Cu2YbLiP2 [P-3m1] by HSE => V/N 15 Å3/atom
Hg4ZnSeTe4 [R3m] by r²SCAN => V/N 33 Å3/atom
Ni6Ti4ScMg [I4/mmm], under uniaxial strain of -2.4% in the [110] direction by r²SCAN => V/N 14 Å3/atom
Ta5C3P2 [R-3m], under uniaxial strain of +1.5% in the [0001] direction by r²SCAN => V/N 13 Å3/atom
ZrTaC2 [C2/m] by PET-MAD-S 1.6 (machine-learned potential) => V/N 12 Å3/atom
wolframite-type zinc tungstate, under uniaxial strain of -1% in the [001] direction by SevenNet-0 (machine-learned potential) => V/N 12 Å3/atom; vs expt.: unstrained ZnWO4 (P2/c): volume 11.03 Å³/atom (diffraction)
Ni2Ta3 [I4/mmm] by MACE-MPA-0 (machine-learned potential) => V/N 15 Å3/atom
Ba3CaTe2Se2 [Pm] by HSE => V/N 37 Å3/atom